Computed values

With r2SCAN+D3(BJ), we obtain for CISb (Pmmn, No. 59) an electron effective mass of 0.68 m_0.

Calculations on SrNiO3 (Pm-3m) with MN15-L yield a DOS within ~0.2 eV of E_F of 0.871 states/eV per atom.

Calculations on Y4BiSbS4 (P4/mmm, No. 123) with HSE06 hybrid DFT (remark: doubtful: it includes the strain energy of another functional's geometry) yield a formation energy of -1.46 eV per atom.

Calculations on ZrS3 (P21/m, No. 11) (ε = -2.25% along [001], all other strain components zero) with r2SCAN+D3(BJ) yield a total energy per atom referenced to zero strain of 2.104 meV atom⁻¹ and a uniaxial tensile stress (negative in compression) of -1.416 GPa.

Calculations on HfNiC2 (P4/nmm) with DFT (PBEsol) yield a lowest zone-centre optic mode frequency (negative when imaginary) of 95.95 1/cm.

With DFT (PBEsol), we obtain for Sr2Pd4As3 (I-4m2, No. 119) a DOS within ~0.2 eV of E_F of 0.463 states/eV per atom.

With r2SCAN meta-GGA, we obtain for MnCo2In3 (P4/mmm) (remark: doubtful) a formation energy of 0.13 eV per atom.

With BEEF-vdW, we obtain for Zr2CdC (P63/mmc, No. 194) a volume per atom of 18.6 A^3/atom.

Calculations on TiNi6Zn (P-6m2, No. 187) with rev-vdW-DF2 yield a DOS within ~0.2 eV of E_F of 1.063 states/eV per atom, a spin polarization around the Fermi energy of -19.71 % and a maximum local spin moment of 0.092 μB.

With PET-OMAD-S (machine-learned potential), we obtain for wurtzite GaP (P63mc) (+4.5% shear strain between [1-100] and [0001]) a total energy per atom referenced to zero strain of 4.904 meV atom⁻¹ and a τ of 1.717 GPa.

With DFT (PBEsol), we obtain for SrPdFeAs2 (F222) a formation energy of -0.63 eV per atom.

With r2SCAN meta-GGA, we obtain for Tl4SSe (C2/m, No. 12) (-1.6% (010) biaxial strain) a DOS within ~0.2 eV of E_F of 0.062 states/eV per atom.

Calculations on YZn2Al (P63/mmc) with DFT (PBEsol) yield a volume per atom of 18.4 A^3/atom.

With PBEsol+U, we obtain for Gd2C (R-3m, No. 166) (uniaxial strain ∥ [0001]: -2%) a magnetic moment of 5.15 μ_B/atom. Experimentally, unstrained Gd2C (anti-CdCl2-type layered rhombohedral, R-3m) has a saturation moment per atom of 5.2 μB (single crystal, 2 K, vibrating sample magnetometry).

With HSE06+D3(BJ), we obtain for orpiment (As2S3) a theoretical electronic band gap of 2.75 eV. In experiments on As2S3 (P21/c), the band gap is 2.5 eV (monoclinic).

With DFT (PBEsol), we obtain for Ba2BiTaO6 (Pmm2) an a of 4.061 Å, a lattice parameter b of 7.980 Å, a c of 5.380 Å, a density ρ of 7.244 g/cc, an average nearest-neighbor distance of 2.127 Å and a smallest separation between any bismuth atom and another atom of 2.197 Å.

With r2SCAN+D3(BJ), we obtain for C8H8Br4 (P21/c) (+1.5% biaxial strain in the (001) plane) a volume per atom of 13.4 A^3/atom. Experiment gives unstrained C8H8Br4 (P21/c) a volume of 13.40 Å³/atom (173 K, diffraction).

Calculations on Mn2CuGaN (P4/mmm, No. 123) with DFT (PBEsol) (remark: not the ground state) yield a volume per atom of 11.0 A^3/atom.

With r2SCAN meta-GGA, we obtain for Nb3Al2Mo4 (P-3m1, No. 164) a DOS within ~0.2 eV of E_F of 0.587 states/eV per atom, a Hill shear modulus of 71.43 GPa, an E_Hill of 190.5 GPa, a second-order elastic constant C11 of 293.3 GPa, a second-order elastic constant C12 of 158.7 GPa and a second-order elastic constant C13 of 120.2 GPa.

With DFT (PBEsol), we obtain for CaNi4In2Sn (R-3m, No. 166) a volume per atom of 16.6 A^3/atom.

With r2SCAN meta-GGA, we obtain for Hf2N2Se (P63/mmc) (+0.8% biaxial strain in the (0001) plane) a theoretical minimum direct band gap of 2.129 eV.

Calculations on Sr3Mg2Ag2Bi4 (P-3m1, No. 164) (-2.4% (0001) biaxial strain) with r2SCAN meta-GGA yield a volume per atom of 30.2 A^3/atom.

Calculations on La (I4/mmm, No. 139) with r2SCAN meta-GGA yield a DOS within ~0.4 eV of E_F of 1.605 states/eV per atom and an ω_max(Γ) of the simulation cell of 80.16 1/cm.

With r2SCAN meta-GGA, we obtain for RhNiZnGa (F-43m, No. 216) (+1.2% (110) biaxial strain) a density ρ of 9.636 g/cc, an average nearest-neighbor distance of 2.526 Å, a minimum first-shell distance around Zn of 2.528 Å, a distance from Zn to its farthest first-shell neighbor of 2.575 Å and a strain perpendicular to the (110) plane of -1.228 %.

Calculations on AuTaCl6 (R-3, No. 148) with HSE06 hybrid DFT (remark: doubtful: it includes the strain energy of another functional's geometry) yield a formation energy of -1.02 eV per atom.

Calculations on CaGdPTe (R3m, No. 160) with SevenNet-0 (machine-learned potential) yield a Hill shear modulus of 28.67 GPa, an E_Hill of 72.87 GPa, a second-order elastic constant C11 of 91.75 GPa, a second-order elastic constant C12 of 32.77 GPa, a second-order elastic constant C13 of 36.29 GPa and a second-order elastic constant C33 of 82.92 GPa.

Calculations on MgCr5Te8 (F-43m, No. 216) with DFT-LDA yield a volume per atom of 25.3 A^3/atom.

Calculations on Cu2STe (R3m, No. 160) with SG4 yield a DOS within ~0.4 eV of E_F of 0.734 states/eV per atom.

With r2SCAN meta-GGA, we obtain for CoPd2PtTe6 (R-3) (at 1.5 GPa) an a of 6.916 Å, a c of 16.51 Å, a density ρ of 8.979 g/cc, an average nearest-neighbor distance of 2.605 Å, a minimum first-shell distance around Co of 2.559 Å and a distance from Co to its farthest first-shell neighbor of 2.559 Å.

With MACE-MPA-0 (machine-learned potential), we obtain for MgPt4PdSb (P4/mmm, No. 123) a Hill shear modulus of 57.06 GPa, an E_Hill of 152.9 GPa, a second-order elastic constant C11 of 212.1 GPa, a second-order elastic constant C12 of 136.0 GPa, a second-order elastic constant C13 of 131.5 GPa and a second-order elastic constant C33 of 207.3 GPa.

With r2SCAN+D3(BJ), we obtain for SO3 (P21/c) (+3% biaxial strain in the (001) plane) an a of 6.215 Å, a lattice parameter b of 4.157 Å, a c of 8.792 Å, a density ρ of 2.518 g/cc, an average nearest-neighbor distance of 1.459 Å and a minimum first-shell distance around O of 1.402 Å. Measurements on SO3 (P21/c) find a = 6.2, b = 4.06, c = 9.31 Å (X-ray diffraction, on the paper's own axes). Measurements on unstrained SO3 (asbestos-like form, P21/c) find a density of 2.42 g/cm³.

Calculations on LiCaBi (P63/mmc) with MGGAC yield a theoretical electronic band gap of 0.65 eV.